Cd2Ta2O7 (Fd-3m): theory against experiment

### Volume
| source | value | notes |
|---|---|---|
| GGA-PBEsol | 12.76 Å³/atom | calculated |
| HSE | 12.76 Å³/atom | calculated |
| PW91+U | 13.2 Å³/atom | calculated |
| PET-OMat-S+D3(BJ) (machine-learned potential) | 12.98 Å³/atom | calculated |
| PET-OMAD-S+D3(BJ) (machine-learned potential) | 12.5 Å³/atom | calculated |
| MS1 | 12.96 Å³/atom | calculated |
| MACE-MPA-0 (machine-learned potential) | 13.26 Å³/atom | calculated |
| MACE-MPA-0+D3(BJ) (machine-learned potential) | 13.05 Å³/atom | calculated |
| r2SCAN+D3(BJ)-ATM | 12.68 Å³/atom | calculated |
| PET-MAD-S 1.6 (machine-learned potential) | 12.69 Å³/atom | calculated |
| WC | 12.71 Å³/atom | calculated |
| SevenNet-l3i5 (machine-learned potential) | 13.22 Å³/atom | calculated |
| GGA-PBE | 13.16 Å³/atom | calculated |
| r²SCAN | 12.75 Å³/atom | calculated |
| expt. | 12.71 Å³/atom | diffraction |

### Lattice constant a
| source | value | notes |
|---|---|---|
| HSE | 10.41 Å | calculated |
| GGA-PBEsol | 10.39 Å | calculated |
| r²SCAN | 10.39 Å | calculated |
| GGA-PBE | 10.52 Å | calculated |
| expt. | 10.38 Å | diffraction |
| expt. | 10.376 Å | cubic, romeite type |

### Band gap
| source | value | notes |
|---|---|---|
| MS1 | 2.44 eV | calculated |
| HSE | 3.64 eV | calculated |
| PBE0 | 4.36 eV | calculated |
| GGA-PBEsol | 2.00 eV | calculated |
| GGA-PBE | 2.12 eV | calculated |
| G0W0@r2SCAN | 3.84 eV | calculated |
| r²SCAN | 2.65 eV | calculated |
| r2SCAN+rVV10 | 2.62 eV | calculated |
| LC-ωPBE | 9.04 eV | calculated |
| LDA | 1.89 eV | calculated |
| TPSS | 2.20 eV | calculated |
| RPBE | 2.29 eV | calculated |
| LDA (VWN) | 1.95 eV | calculated |
| r2SCAN+U | 2.65 eV | calculated |
| expt. | 3.35 eV | - |